{"compound": "Z-phase NbCrN", "method": "PBE", "unit-cell edge length a [Å]": 3.023, "unit-cell parameter c [Å]": 7.375, "expt.": "a = 3.029, c = 7.36 Å (powder X-ray diffraction)"}
{"compound": "Nb2CP MAX phase", "method": "r2SCAN", "unit-cell edge length a [Å]": 3.307, "unit-cell parameter c [Å]": 11.52, "expt.": "a = 3.28, c = 11.5 Å"}
{"compound": "orthorhombic Cs2CrS2", "space_group": "Ibam, no. 72", "method": "PBEsol", "unit-cell edge length a [Å]": 7.083, "b lattice parameter [Å]": 13.82, "unit-cell parameter c [Å]": 6.379}
{"compound": "monoclinic AlBP2", "space_group": "C2/m, no. 12", "system": "Ge substituting for P (Ge(P)) (next to 1 Al, 2 B and 1 P), 1 in 24", "method": "rVV10", "unit-cell edge length a [Å]": 11.98, "b lattice parameter [Å]": 3.468, "unit-cell parameter c [Å]": 6.296, "average distance from the dopant site to its 4 nearest neighbors [Å]": 2.278, "relative change in volume per atom [%]": 0.451}
{"compound": "orthorhombic SnGeO4", "space_group": "Cmmm, no. 65", "system": "Sb substituting for Ge (Sb(Ge)), 1 in 4", "method": "PBE", "unit-cell edge length a [Å]": 6.645, "b lattice parameter [Å]": 6.730, "unit-cell parameter c [Å]": 3.144, "average distance from the dopant site to its 6 nearest neighbors [Å]": 2.058, "relative change in volume per atom [%]": 5.022}
{"compound": "cubic Si3Ge5", "space_group": "P-43m, no. 215", "method": "PBE", "unit-cell edge length a [Å]": 5.649, "mass per unit volume [g/cc]": 4.122, "mean distance to the closest neighbouring atom [Å]": 2.441, "average distance between Si and its 4 nearest neighbours [Å]": 2.436}
{"compound": "monoclinic Ge4SSe3", "space_group": "Pm, no. 6", "method": "rev-vdW-DF2", "unit-cell edge length a [Å]": 4.372, "b lattice parameter [Å]": 3.842, "unit-cell parameter c [Å]": 10.93, "angle between the a and c axes of the conventional cell [°]": 90.32}
{"compound": "orthorhombic indium monoarsenide", "space_group": "Cmc21, no. 36", "system": "Te substituting for As (Te(As)), under +1.2% of biaxial strain in the (11-20) plane, 6.25% Te", "method": "LDA", "unit-cell edge length a [Å]": 4.257, "b lattice parameter [Å]": 7.464, "unit-cell parameter c [Å]": 7.085, "average distance from the dopant site to its 4 nearest neighbors [Å]": 2.871, "relative change in volume per atom [%]": 1.516}
{"compound": "tetragonal GaAl7As8", "space_group": "P-4m2, no. 115", "system": "Mg substituting for Al (Mg(Al)) (site 3 of 3), 1 in 14", "method": "r2SCAN", "unit-cell edge length a [Å]": 8.057, "unit-cell parameter c [Å]": 5.690, "average distance from the dopant site to its 4 nearest neighbors [Å]": 2.564, "relative change in volume per atom [%]": 0.967}
{"compound": "NiCu5", "space_group": "C2/m", "method": "PBEsol", "unit-cell edge length a [Å]": 4.338, "b lattice parameter [Å]": 7.527, "unit-cell parameter c [Å]": 4.333, "mass per unit volume [g/cc]": 9.350, "mean distance to the closest neighbouring atom [Å]": 2.497, "angle between the a and c axes of the conventional cell [°]": 109.1}
{"compound": "rhombohedral HgIn", "space_group": "R-3m, no. 166", "system": "under +2.4% of biaxial strain in the (0001) plane", "method": "PBEsol", "unit-cell edge length a [Å]": 3.683, "unit-cell parameter c [Å]": 12.85, "expt.": "unstrained HgIn (R-3m): a = 3.572, c = 13.168 Å (diffraction)"}
{"compound": "SiGe5N8", "space_group": "Pm", "system": "Ce substituting for Ge (site 5 of 5), 1 in 10", "method": "PBEsol", "unit-cell edge length a [Å]": 8.100, "b lattice parameter [Å]": 3.103, "unit-cell parameter c [Å]": 8.036, "average distance from the dopant site to its 4 nearest neighbors [Å]": 2.145, "relative change in volume per atom [%]": 4.854}